Simulation summary

Task: estimate the PET-MAD-S 1.6 (machine-learned potential) result for Sn2GeC in Cm.
Answer: volume 19.4 Å³/atom

Q: What does RPBE give for hexagonal ordered Ta0.5Nb0.5P in P-6?
A: The volume is 18.6 Å³/atom.

Q: What does PBE+D3 give for Al2PAs in Pm (+1.6% uniaxial strain along [010])?
A: The computed band gap is 1.33 eV.

Task: estimate the PBEsol result for monoclinic GeSi2N4 in Pm (+1.5% biaxial strain in the (001) plane).
Answer: lattice constant a 7.874 Å, lattice constant b 3.011 Å, lattice constant c 7.723 Å, density 3.887 g/cm³, mean distance to the nearest neighbour 1.762 Å and shortest distance from Ge to its first shell of neighbours 1.809 Å

Q: What does optB86b-vdW give for hexagonal ordered CdSe0.5Te0.5 in P-6m2 (at 6 GPa)?
A: The density of states within about 0.2 eV of the Fermi level is 0.168 states/eV per atom and the mean Fermi velocity is 4.446 10⁵ m/s.

Q: What does PBEsol give for GaBN2 in P3m1?
A: The elastic constant C13 is 108.2 GPa, the elastic constant C33 is 688.3 GPa, the elastic constant C44 is 126.4 GPa, the Poisson's ratio (Hill average) is 0.264, the Vickers hardness (empirical estimate) is 20.81 GPa and the longitudinal speed of sound in a polycrystal is 9.025 km/s.

Task: estimate the PBEsol result for trigonal ordered ZnS0.5Te0.5 in P3m1.
Answer: computed smallest direct gap 0.228 eV

Task: estimate the PBE+D3(BJ)-ATM result for osbornite (titanium nitride) (-0.75% biaxial strain in the (001) plane) (remark: without LO-TO splitting).
Answer: highest zone-center phonon frequency 555 cm-1

Q: What does PBE give for cubic InMnNi2 in Fm-3m?
A: The volume is 13.9 Å³/atom.
Experimentally, it has a volume of 14.01 Å³/atom (diffraction).

Q: What does PBE give for face-centered tetragonal indium?
A: The volume is 27.5 Å³/atom.
In the lab, In (I4/mmm) shows a volume of 26.02 Å³/atom (diffraction).

Task: estimate the AM05 result for trigonal Al3P2Sb in P3m1.
Answer: formation energy -0.31 eV/atom

Q: What does PBE give for rhombohedral Sn2BiLiO6 in R3 (at 8 GPa)?
A: The hole mass (harmonic mean over directions) is 1.518 m_e.

Task: estimate the PBEsol result for Hf2Zr3Ti2N7 in C2/m (-3% uniaxial strain along [001]).
Answer: longest distance from Zr to its first shell of neighbours 2.265 Å and mean transverse strain 0.743 %

Q: What does SevenNet-0 (machine-learned potential) give for cubic SrHfO3 in Pm-3m?
A: The formation energy is -3.40 eV/atom.
Experiment gives SrHfO3 (Pnma) a formation enthalpy of -1784 kJ/mol (298 K, Kubaschewski's thermochemical tables).

Q: What does WC give for Li2AuGa in F-43m?
A: The density of states within about 0.2 eV of the Fermi level is 0.292 states/eV per atom and the mean Fermi velocity is 10.43 10⁵ m/s.

Q: What does rVV10 give for hexagonal ordered W0.5Mo0.5STe in P-6m2 (+0.8% biaxial strain in the (0001) plane)?
A: The lattice constant a is 3.426 Å, the lattice constant c is 13.28 Å, the density is 7.374 g/cm³, the mean distance to the nearest neighbour is 2.617 Å, the shortest distance from W to its first shell of neighbours is 2.745 Å and the longest distance from W to its first shell of neighbours is 2.745 Å.

Task: estimate the PET-MAD-S 1.6 (machine-learned potential) result for Ba2SnTiO6 in Amm2 (-1% biaxial strain in the (001) plane).
Answer: volume 13.4 Å³/atom

Task: estimate the PBEsol result for tetragonal SnHfCa2O6 in P4/mmm.
Answer: formation energy -2.78 eV/atom

Q: What does PET-MAD-S 1.6 (machine-learned potential) give for rhombohedral ordered PbSnS1.5Se0.5 in R3m (remark: without LO-TO splitting)?
A: The highest zone-center phonon frequency is 241 cm-1.

Q: What does MACE-MPA-0 (machine-learned potential) give for Ge3Si3N8 in R3 (-1.2% uniaxial strain along [0001])?
A: The energy relative to the unstrained cell is 1.853 meV/atom and the uniaxial stress, positive in tension is -4.682 GPa.

Q: What does PET-OMAD-S (machine-learned potential) give for monoclinic CoNiB2 in P21/m (-1% uniaxial strain along [100])?
A: The energy relative to the unstrained cell is 0.858 meV/atom and the uniaxial stress, positive in tension is -3.620 GPa.

Task: estimate the HSE06@PBE result for chalcopyrite silver aluminum telluride (+1.5% biaxial strain in the (001) plane).
Answer: computed band gap 1.80 eV
Experiment gives unstrained AgAlTe2 (I-42d) a band gap of 2.27 eV (300 K, room-temperature measurement quoted from Tell et al.).

Task: estimate the PET-OMat-S (machine-learned potential) result for HfNbMo2C2 in P3m1.
Answer: volume 13.8 Å³/atom

Q: What does LDA give for baddeleyite-type TiO2 in P21/c (remark: doubtful: it includes the strain energy of another functional's geometry)?
A: The formation energy is -3.44 eV/atom.
In the lab, TiO2 (phase not stated) shows a formation enthalpy of -939.7 kJ/mol (298.15 K).

Task: estimate the r²SCAN+D3(BJ) result for In3PAs2 in Imm2.
Answer: computed band gap 0.56 eV
In the lab, In3PAs2 (alloy, F-43m) shows a band gap of 0.7 eV (0 K, transmission edge and photoluminescence).

Task: estimate the PBEsol result for hexagonal Ga3PAs2 in P63mc (-0.8% biaxial strain in the (10-10) plane).
Answer: lattice constant c 19.33 Å, density 5.011 g/cm³, mean distance to the nearest neighbour 2.391 Å, shortest distance from P to its first shell of neighbours 2.354 Å, longest distance from P to its first shell of neighbours 2.392 Å and strain normal to the (10-10) plane 0.481 %

Task: estimate the PBEsol result for tetragonal TiS2 (titanium disulfide) in P42/nmc (at 8 GPa).
Answer: lattice constant a 4.094 Å, lattice constant c 5.868 Å, density 3.783 g/cm³, mean distance to the nearest neighbour 2.366 Å and mean distance from the S site to its 2 nearest neighbours 2.366 Å
Experimentally, TiS2 (CdI2 type, P-3m1) at ambient pressure has a density of 3.242 g/cm³ (single crystal, measured density).

Q: What does r2SCAN give for ZrGeSi2O8 in C2/m (+2.4% biaxial strain in the (001) plane)?
A: The hole mass (harmonic mean over directions) is 1.591 m_e, the energy relative to the unstrained cell is 13.88 meV/atom and the mean in-plane stress, positive in tension is 10.04 GPa.

Q: What does revPBE give for cubic hafnium oxide in Fm-3m?
A: The volume is 11.2 Å³/atom.
Experiment gives it a volume of 11.15 Å³/atom (diffraction).

Task: estimate the PBE result for rhombohedral ZrHfCN in R3m.
Answer: volume 12.4 Å³/atom

Q: What does LDA give for monoclinic MoTaSe4 in Pm (remark: doubtful: it includes the strain energy of another functional's geometry)?
A: The formation energy is -0.77 eV/atom.

Q: What does GW (G0W0@PBE) give for tetragonal ordered In0.5Al0.5P in P-4m2 (-1% biaxial strain in the (001) plane)?
A: The computed band gap is 2.15 eV.
As measured, In0.5Al0.5P (alloy, F-43m) has a smallest direct gap of 2.69 eV (film, 5 K).